{"compound": "AlCo2Cu3O6", "space_group": "P63/mcm, #193", "method": "r²SCAN+U", "highest Γ-point phonon frequency without LO–TO splitting [cm^-1]": 769, "strength of the most intense infrared absorption line normalised to the summed strength of all lines [%]": 48, "maximum IR mode intensity [km/mol per formula unit]": 2492, "total integrated infrared absorption intensity per unit volume [km/mol per Å³]": 43.79, "frequency of the most intense IR-active mode [cm^-1]": 587}
{"compound": "ScMnCo4Al2", "space_group": "P4/mmm", "method": "PBEsol", "highest Γ-point phonon frequency without LO–TO splitting [cm^-1]": 407}
{"compound": "V2ZrO7", "space_group": "R-3, #148", "method": "r2SCAN", "highest Γ-point phonon frequency without LO–TO splitting [cm^-1]": 1018, "dominant Raman peak position (700–1400 cm⁻¹ window) [cm^-1]": 797, "scattering efficiency S of the strongest band at Raman shifts from 700 to 1400 cm⁻¹ [10⁻⁹ per cm and steradian]": 998.1, "area of the dominant Raman band in the 700–1400 cm⁻¹ window normalised to the whole-spectrum area [%]": 57, "total Raman dS/dΩ (non-LO modes, 700–1400 cm⁻¹) [10⁻⁹ per cm and steradian]": 1284.9, "expt.": "V2ZrO7 (Pa-3): highest zone-centre phonon 1023 cm⁻¹ (powder, 295 K, Raman)"}
{"compound": "TiHfO4", "space_group": "I41/amd, #141", "method": "r²SCAN+U", "highest Γ-point phonon frequency without LO–TO splitting [cm^-1]": 924, "strength of the most intense infrared absorption line normalised to the summed strength of all lines [%]": 49, "maximum IR mode intensity [km/mol per formula unit]": 3686, "total integrated infrared absorption intensity per unit volume [km/mol per Å³]": 103.46, "frequency of the most intense IR-active mode [cm^-1]": 688}
{"compound": "Mg9Y", "space_group": "P-6m2, #187", "method": "r2SCAN", "highest Γ-point phonon frequency without LO–TO splitting [cm^-1]": 265, "lowest optical phonon frequency [cm^-1]": 35, "in-phase vibration frequency of Y and its periodic replicas [cm^-1]": 70}
{"compound": "HgK2Cl4", "space_group": "Pbam, #55", "method": "r²SCAN+rVV10", "highest Γ-point phonon frequency without LO–TO splitting [cm^-1]": 273, "dominant Raman peak position (120–400 cm⁻¹ window) [cm^-1]": 234, "scattering efficiency S of the strongest band at Raman shifts from 120 to 400 cm⁻¹ [10⁻⁹ per cm and steradian]": 312.3, "area of the dominant Raman band in the 120–400 cm⁻¹ window normalised to the whole-spectrum area [%]": 40, "total Raman dS/dΩ (non-LO modes, 120–400 cm⁻¹) [10⁻⁹ per cm and steradian]": 490.2}
{"compound": "CsZnScS3", "space_group": "R3m", "method": "r²SCAN+rVV10", "highest Γ-point phonon frequency without LO–TO splitting [cm^-1]": 379, "frequency of the most intense IR-active mode [cm^-1]": 230, "strength of the most intense infrared absorption line normalised to the summed strength of all lines [%]": 60, "maximum IR mode intensity [km/mol per formula unit]": 1583, "total integrated infrared absorption intensity per unit volume [km/mol per Å³]": 18.81}
{"compound": "ScTlS2", "space_group": "P63/mmc, #194", "method": "r²SCAN+rVV10", "highest Γ-point phonon frequency without LO–TO splitting [cm^-1]": 373, "frequency of the most intense IR-active mode [cm^-1]": 225, "strength of the most intense infrared absorption line normalised to the summed strength of all lines [%]": 69, "maximum IR mode intensity [km/mol per formula unit]": 1903, "total integrated infrared absorption intensity per unit volume [km/mol per Å³]": 30.22}
{"compound": "ReNaO4", "space_group": "I41/a, #88", "method": "r²SCAN+rVV10", "highest Γ-point phonon frequency without LO–TO splitting [cm^-1]": 992, "dominant Raman peak position (120–400 cm⁻¹ window) [cm^-1]": 341, "scattering efficiency S of the strongest band at Raman shifts from 120 to 400 cm⁻¹ [10⁻⁹ per cm and steradian]": 109.5, "area of the dominant Raman band in the 120–400 cm⁻¹ window normalised to the whole-spectrum area [%]": 12, "total Raman dS/dΩ (non-LO modes, 120–400 cm⁻¹) [10⁻⁹ per cm and steradian]": 297.8}
{"compound": "K2ThCl6", "space_group": "C2/c", "method": "r²SCAN+rVV10", "highest Γ-point phonon frequency without LO–TO splitting [cm^-1]": 294, "ν (strongest Raman line) [cm^-1]": 281, "dS/dΩ of the strongest Raman line with ω > 50 cm⁻¹ [10⁻⁹ per cm and steradian]": 93.4, "strongest-peak-to-total Raman area ratio A_peak/A_total [%]": 42, "total Raman efficiency S_tot for shifts above 50 cm⁻¹ without LO lines [10⁻⁹ per cm and steradian]": 222.8}
{"compound": "ZrSiO4", "space_group": "I41/amd", "method": "r2SCAN", "highest Γ-point phonon frequency without LO–TO splitting [cm^-1]": 1011, "dominant Raman peak position (120–400 cm⁻¹ window) [cm^-1]": 348, "scattering efficiency S of the strongest band at Raman shifts from 120 to 400 cm⁻¹ [10⁻⁹ per cm and steradian]": 80.1, "area of the dominant Raman band in the 120–400 cm⁻¹ window normalised to the whole-spectrum area [%]": 26, "total Raman dS/dΩ (non-LO modes, 120–400 cm⁻¹) [10⁻⁹ per cm and steradian]": 133.0, "expt.": "highest zone-centre phonon 1008 cm⁻¹ (zircon, tetragonal, Raman spectroscopy)"}
{"compound": "Al8Ni2Ca", "space_group": "Pbam, #55", "method": "r2SCAN", "highest Γ-point phonon frequency without LO–TO splitting [cm^-1]": 435, "lowest optical phonon frequency [cm^-1]": 83, "in-phase vibration frequency of Ca and its periodic replicas [cm^-1]": 183}
{"compound": "OsK2O4", "space_group": "Amm2, #38", "method": "r²SCAN+rVV10", "highest Γ-point phonon frequency without LO–TO splitting [cm^-1]": 847, "frequency of the most intense IR-active mode [cm^-1]": 614, "strength of the most intense infrared absorption line normalised to the summed strength of all lines [%]": 38, "maximum IR mode intensity [km/mol per formula unit]": 1910, "total integrated infrared absorption intensity per unit volume [km/mol per Å³]": 46.41}
{"compound": "NaCu3O2", "space_group": "R-3m", "method": "r²SCAN+U", "highest Γ-point phonon frequency without LO–TO splitting [cm^-1]": 649, "strength of the most intense infrared absorption line normalised to the summed strength of all lines [%]": 67, "maximum IR mode intensity [km/mol per formula unit]": 733, "total integrated infrared absorption intensity per unit volume [km/mol per Å³]": 12.62, "frequency of the most intense IR-active mode [cm^-1]": 649}
{"compound": "TiN2", "space_group": "I4/mmm", "method": "r2SCAN", "highest Γ-point phonon frequency without LO–TO splitting [cm^-1]": 2125, "lowest optical phonon frequency [cm^-1]": 169, "rms vibrational wavenumber [cm^-1]": 611}
{"compound": "W2Si3O12", "space_group": "P321, #150", "method": "r2SCAN", "highest Γ-point phonon frequency without LO–TO splitting [cm^-1]": 1280}
{"compound": "TiNb4N10", "space_group": "P4/mmm", "method": "r2SCAN", "highest Γ-point phonon frequency without LO–TO splitting [cm^-1]": 2146, "lowest optical phonon frequency [cm^-1]": 106, "rms vibrational wavenumber [cm^-1]": 563}
{"compound": "AlCo2B2", "space_group": "Cmmm, #65", "method": "r2SCAN", "highest Γ-point phonon frequency without LO–TO splitting [cm^-1]": 872, "lowest optical phonon frequency [cm^-1]": 173, "rms vibrational wavenumber [cm^-1]": 417}
{"compound": "YTb4N3", "space_group": "R-3m, #166", "method": "r2SCAN", "highest Γ-point phonon frequency without LO–TO splitting [cm^-1]": 499, "lowest optical phonon frequency [cm^-1]": 28, "in-phase vibration frequency of Y and its periodic replicas [cm^-1]": 65}
{"compound": "K2Ag2ThSe4", "space_group": "C2/m", "method": "r²SCAN+rVV10", "highest Γ-point phonon frequency without LO–TO splitting [cm^-1]": 179, "ν (strongest Raman line) [cm^-1]": 179, "dS/dΩ of the strongest Raman line with ω > 50 cm⁻¹ [10⁻⁹ per cm and steradian]": 343.9, "strongest-peak-to-total Raman area ratio A_peak/A_total [%]": 29, "total Raman efficiency S_tot for shifts above 50 cm⁻¹ without LO lines [10⁻⁹ per cm and steradian]": 1166.6}
{"compound": "SiS2", "space_group": "P4/nmm, #129", "method": "r2SCAN", "highest Γ-point phonon frequency without LO–TO splitting [cm^-1]": 631, "dominant Raman peak position (120–400 cm⁻¹ window) [cm^-1]": 390, "scattering efficiency S of the strongest band at Raman shifts from 120 to 400 cm⁻¹ [10⁻⁹ per cm and steradian]": 322.3, "area of the dominant Raman band in the 120–400 cm⁻¹ window normalised to the whole-spectrum area [%]": 41, "total Raman dS/dΩ (non-LO modes, 120–400 cm⁻¹) [10⁻⁹ per cm and steradian]": 572.9, "expt.": "SiS2 (bulk chain structure of edge-sharing tetrahedra, Ibam): highest zone-centre phonon 630 cm⁻¹ (Raman)"}
{"compound": "HfCu2O3", "space_group": "P63/mcm, #193", "method": "r²SCAN+U", "highest Γ-point phonon frequency without LO–TO splitting [cm^-1]": 770}
{"compound": "Cu4Pr4Ba", "space_group": "Immm, #71", "method": "r²SCAN+rVV10", "highest Γ-point phonon frequency without LO–TO splitting [cm^-1]": 152, "lowest optical phonon frequency [cm^-1]": 8, "in-phase vibration frequency of Ba and its periodic replicas [cm^-1]": 47}
{"compound": "CsNdO2", "space_group": "P63/mmc", "method": "r²SCAN+rVV10", "highest Γ-point phonon frequency without LO–TO splitting [cm^-1]": 456, "frequency of the most intense IR-active mode [cm^-1]": 213, "strength of the most intense infrared absorption line normalised to the summed strength of all lines [%]": 73, "maximum IR mode intensity [km/mol per formula unit]": 2155, "total integrated infrared absorption intensity per unit volume [km/mol per Å³]": 36.97}